{"formula": "Ga3AgBa", "sg": "I4mm", "xc": "vdW-DF-C09", "near-Fermi-level density of states (DOS, window half-width ≈ 0.2 eV) [states/eV per atom]": 0.408}
{"formula": "HfSn2GeN4", "sg": "Cm", "xc": "r2SCAN+D3(BJ)-ATM", "calculated direct band gap [eV]": 1.847}
{"formula": "BiSbSe3", "sg": "P21/m", "xc": "r2SCAN meta-GGA", "calculated electronic band gap [eV]": 0.69}
{"formula": "ordered TiIn0.2Al0.8", "sg": "P4/mmm", "xc": "r2SCAN meta-GGA", "phonon resistivity ρph perpendicular to c at T = 300 K [μΩ-cm]": 14.85, "phonon contribution to the c-axis resistivity at 300 K [μΩ-cm]": 65.85, "λ": 0.370, "electron mean free path (EMFP) at 300 K [nm]": 6.098}
{"formula": "Sb3GaSe2S2Te2", "sg": "Cm", "xc": "PET-OMAD-S+D3(BJ) (machine-learned potential)", "V/N [Å³/atom]": 25.0}
{"formula": "Ge5Si3", "sg": "R3m", "xc": "PET-OMAD-S (machine-learned potential)", "remark": "without LO-TO splitting", "ω_max(Γ) [1/cm]": 396}
{"formula": "ordered Sn0.5Si0.5O2", "sg": "P2221", "xc": "DFT (PBEsol)", "electron effective mass m* [m_0]": 0.66}
{"formula": "FrInS2", "sg": "C2/c", "xc": "DFT (PBEsol)", "static dielectric constant κ": 9.5}
{"formula": "zinc blende cadmium(II) sulfide", "case": "[111] axis strained uniaxially by +1.5%", "xc": "vdW-DF2", "calculated electronic band gap [eV]": 0.61, "experiment": "unstrained CdS (zincblende, F-43m): band gap = 2.4 eV (300 K, direct)"}
{"formula": "Mo2Nb", "sg": "Cmcm", "xc": "HISS", "V/N [Å³/atom]": 16.1}
{"formula": "MoSrF6", "sg": "C2/m", "case": "+1.5% equibiaxial strain in (100), other strain components zero", "xc": "HSE06 hybrid DFT", "magnetic moment per atom [μB per atom]": 0.25}
{"formula": "SnNi2Co2Y", "sg": "Cmmm", "xc": "HSE06 hybrid DFT", "calculated electronic band gap [eV]": 0.00}
{"formula": "ordered Al1.5Ga0.5YN3", "sg": "P-6m2", "xc": "HSE06 hybrid DFT", "calculated direct band gap [eV]": 2.568, "hole conductivity effective mass (directional harmonic mean) [m_0]": 1.355}
{"formula": "BaPbSn2F8", "sg": "Imm2", "xc": "r2SCAN meta-GGA", "S-wave velocity of the polycrystalline material [km s⁻¹]": 1.537, "ΘD (elastic) [K]": 194.8}
{"formula": "AlB2-type calcium disilicide", "case": "at 5 gigapascals", "xc": "HISS", "calculated electronic band gap [eV]": 0.00, "experiment": "CaSi2 (6-layer polytype, R-3m) at ambient pressure: band gap = 0 eV (metallic, no gap)"}
{"formula": "MgWF6", "sg": "Fm-3m", "xc": "rSCAN", "V/N [Å³/atom]": 15.1}
{"formula": "ZrSi3C4", "sg": "P-4m2", "xc": "r2SCAN meta-GGA", "V/N [Å³/atom]": 11.7}
{"formula": "Cd4SnSe5", "sg": "I-4", "case": "ε_biax = +3% in the (001) plane", "xc": "r2SCAN meta-GGA", "strain energy Es [meV per atom]": 4.942, "average of the two in-plane principal stresses (tension taken as positive) [GPa]": 0.840}
{"formula": "Na2FrAsS4", "sg": "I-42m", "case": "+2.25% equibiaxial strain in (100), other strain components zero", "xc": "SCAN", "calculated electronic band gap [eV]": 2.42}
{"formula": "AlKSiO4", "sg": "I-4", "xc": "DFT-LDA", "V/N [Å³/atom]": 14.8, "experiment": "AlKSiO4 (P63): volume = 14.35 Å³/atom (diffraction)"}
{"formula": "bcc vanadium metal", "case": "[111] axis strained uniaxially by -0.75%", "xc": "TASK", "remark": "doubtful: the average over energy may be far from the value at the Fermi level itself, and can even change the other way", "near-Fermi-level density of states (DOS, window half-width ≈ 0.2 eV) [states/eV per atom]": 1.593}
{"formula": "MoYO3", "sg": "Pnma", "case": "[001] axis strained uniaxially by -1.2%", "xc": "DFT (PBEsol)", "remark": "not the ground state; doubtful", "V/N [Å³/atom]": 11.5}
{"formula": "Be2CdZn3Te6", "sg": "P3m1", "xc": "PET-OMat-S (machine-learned potential)", "minimum optical phonon frequency ω_min at the Γ point (imaginary modes negative) [1/cm]": 17.53}
{"formula": "tricopper germanide", "sg": "Pm-3m", "xc": "PET-OMAD-S (machine-learned potential)", "VRH shear modulus G [GPa]": 36.84, "isotropic Young's modulus in the Voigt–Reuss–Hill (VRH) scheme [GPa]": 100.5, "C11 [GPa]": 162.4, "C12 [GPa]": 102.6, "C44 [GPa]": 42.37, "Voigt-Reuss-Hill Poisson ratio ν_VRH": 0.363}
{"formula": "ordered IrSi1.5Ge0.5", "sg": "Pm", "xc": "DFT (PBEsol)", "V/N [Å³/atom]": 15.7}
{"formula": "Y4AsS3", "sg": "I4/mmm", "case": "on the lattice of Y4SbS3", "xc": "HSE12s", "calculated electronic band gap [eV]": 0.00}
{"formula": "SnIn2F4", "sg": "I4/mmm", "xc": "rVV10", "a [Å]": 4.106, "lattice parameter c [Å]": 15.91, "calculated density [g/cm^3]": 5.254, "mean NN distance [Å]": 2.487}
{"formula": "ordered In0.5Al0.5P0.5Sb0.5", "sg": "P2221", "xc": "HSE06 hybrid DFT", "remark": "without LO-TO splitting", "ω_max(Γ) [1/cm]": 373}
{"formula": "niobium(IV) telluride", "sg": "R3m", "xc": "HSE06+D3(BJ)", "minimum optical phonon frequency ω_min at the Γ point (imaginary modes negative) [1/cm]": 111.7}
{"formula": "Cd4BeS5", "sg": "I-4", "case": "at 2 gigapascals", "xc": "r2SCAN meta-GGA", "remark": "without LO-TO splitting", "ω_max(Γ) [1/cm]": 508}
{"formula": "PdScAs", "sg": "F-43m", "xc": "LDA (VWN)", "remark": "doubtful", "electron effective mass m* [m_0]": 0.24}
{"formula": "TlLiI2", "sg": "Cmcm", "xc": "WC", "electron effective mass m* [m_0]": 0.41}